Within DFT (r2SCAN), Ti4CuAl [#123] (+1.5% (110) biaxial strain, out-of-plane dimension fixed) is found to have a N(E) within ~0.2 eV of E_F of 0.839 states/eV per atom, a strain-induced change in total energy of 5.711 meV per atom and an average in-plane normal stress (+ tensile, − compressive) of 3.950 GPa.
Within r2SCAN0, PbTiGeO5 [#15] is found to have a calculated minimum vertical band gap of 4.108 eV and a median optical excitation energy of 8.829 eV.
Within TASK, C10H4F2O2S [#62] (remark: doubtful: the result may have an error that comes from the set-up or the analysis) is found to have a conduction-band effective mass of 5.49 mₑ.
Within PBEsol+U, R-phase BFO (under +5.4% shear between [0001] and [11-20]) is found to have a largest local spin magnetic moment μ_spin of 4.146 μB. In the lab, unstrained BiFeO3 (R3c) shows an ordered moment of 3.8 μB (for Fe, approximate).
KCuBi2O2S2 [#115] was studied in r2SCAN+D3(BJ), where its volume per atom equals 18.4 Å^3/atom.
Li4MnTe4 [#121] was studied in DFT (r2SCAN), where its total magnetic moment per atom equals 0.33 Bohr magnetons per atom.
TiSHCl [#160] ((0001) biaxial strain, ε = -0.8%) was studied in CHGNet 0.3.0+D3(BJ) (machine-learned potential), where its volume per atom equals 14.5 Å^3/atom.
Lu6As2Sb3Bi [C2/m] was studied in MACE-MPA-0 (machine-learned potential), where its volume per atom equals 26.7 Å^3/atom.
Within BLYP+SOC, Sc5Co4Pb [P4/mmm] is found to have a total magnetic moment per atom of 0.04 Bohr magnetons per atom.
Within optPBE-vdW, indium(II) selenide (InSe) [#12] ((100) biaxial strain, ε = -0.5%) (remark: doubtful) is found to have a conduction-band effective mass of 0.20 mₑ. Measurements on unstrained InSe (phase not stated) find an electron mass of 0.143 m_e.
Co3AgAl4 [#156] was studied in HSE12, where its total magnetic moment per atom equals 0.68 Bohr magnetons per atom.
MoPt2 [#71] was studied in DFT (PBEsol), where its N(E) within ~0.2 eV of E_F equals 0.603 states/eV per atom and its Fermi-surface average of v_F equals 5.402 10⁵ m/s.
Zn4STe3 [P-43m] was studied in PBEsol+D3(BJ), where its calculated minimum vertical band gap equals 1.269 eV.
stannite CCdTS [#121] (uniaxially strained by +1% along [110]) was studied in hybrid DFT (HSE06), where its mean transverse normal strain equals -0.320 %.
Within DFT (PBEsol), Ga5AlSb3As3 [#156] is found to have a stiffness matrix element C44 of 29.75 GPa, a polycrystalline Poisson's ratio ν (Hill average) of 0.263, an empirically predicted hardness H_V of 4.937 GPa, a longitudinal sound velocity v_l (polycrystalline) of 4.430 km/s, a speed of sound (shear waves, polycrystal) of 2.512 km/s and a Debye temperature Θ_D from the average sound velocity of 281.5 K.
Within DFT (PBEsol), NbZn2 [#139] is found to have a volume per atom of 14.9 Å^3/atom. As measured, NbZn2 (P63/mmc) has a volume of 15.02 Å³/atom (diffraction).
ScSiGeTaO8 [#119] ((001) biaxial strain, ε = +0.8%) was studied in r2SCAN+rVV10, where its conduction-band effective mass equals 2.15 mₑ.
Within r2SCAN0, Al2Se3S2 [#8] (uniaxially strained by +1% along [010]) is found to have a calculated minimum vertical band gap of 3.877 eV.
Ag3CuCl8 [#166] was studied in N12, where its E_f equals -0.21 eV per atom.
Within MACE-MPA-0 (machine-learned potential), Al4BP5 [#119] (at the lattice parameters of Ga4BP5) is found to have a Hill-averaged shear modulus G_H of 43.38 GPa, a Hill Young's modulus E_H of 113.5 GPa, a stiffness matrix element C11 of 163.0 GPa, a stiffness matrix element C12 of 49.76 GPa, a stiffness matrix element C13 of 80.57 GPa and a stiffness matrix element C33 of 143.4 GPa.
Within SevenNet-l3i5 (machine-learned potential), Fe3CoPt4 [#123] (remark: without LO-TO splitting) is found to have a highest-frequency Γ mode without LO–TO splitting of 259 cm-1.
Within r2SCAN+rVV10, Hf4MoSe5Te5 [P3m1] is found to have an E_f of -1.02 eV per atom.
CrMnSe4 [#12] was studied in hybrid DFT (HSE06) (remark: doubtful: it includes the strain energy of another functional's geometry), where its E_f equals -0.57 eV per atom.
ordered LaCuAs0.75P0.25 [#44] (at a pressure of 6 GPa) was studied in AM05, where its N(E) within ~0.4 eV of E_F equals 0.612 states/eV per atom.
Nb2Co [#164] ((0001) biaxial strain, ε = -3%) was studied in MGGAC, where its total magnetic moment per atom equals 0.44 Bohr magnetons per atom.
triniobium aluminide (Nb3Al) [#123] was studied in DFT (r2SCAN), where its B_0 equals 165 GPa. Experimentally, Nb3Al (Pm-3n) has a bulk modulus of 177 GPa (powder).
Within PBEsol+DMFT, W2MoCo3 [#25] (at a pressure of 3 GPa) is found to have a calculated energy band gap of 0.00 eV.
Within DFT-LDA, tetrataenite (NiFe) (under +1.12% shear between [001] and [100]) is found to have a N(E) within ~0.2 eV of E_F of 0.692 states/eV per atom, a Fermi-surface average of v_F of 4.222 10⁵ m/s, a spin polarisation of the electronic states near the Fermi level of -11.90 %, a largest local spin magnetic moment μ_spin of 2.418 μB, a strain-induced change in total energy of 0.636 meV per atom and a shear stress of 1.815 GPa. Experimentally, unstrained NiFe (alloy, Fm-3m) has an ordered moment of 2.6 μB (for Fe, neutron diffuse scattering).
Within PET-MAD-S 1.6 (machine-learned potential), Zr4MoN4 [#87] ((001) biaxial strain, ε = +1.5%) is found to have a strain-induced change in total energy of 8.888 meV per atom and an average in-plane normal stress (+ tensile, − compressive) of 7.198 GPa.
Ag6SnSO8 [I41/amd] (+2% biaxial strain in the (110) plane, other dimensions held) was studied in hybrid DFT (HSE06), where its calculated energy band gap equals 0.58 eV.
CsIn3 [#119] (uniaxially strained by -1% along [001]) was studied in DFT (r2SCAN), where its volume per atom equals 35.7 Å^3/atom. When unstrained CsIn3 (I-4m2) is measured, the volume is 34.77 Å³/atom (diffraction).
Zr3Ir2PdAl3 [P-62m] (on the lattice of Zr3Co2PdAl3) was studied in r2SCAN-L, where its N(E) within ~0.2 eV of E_F equals 0.393 states/eV per atom.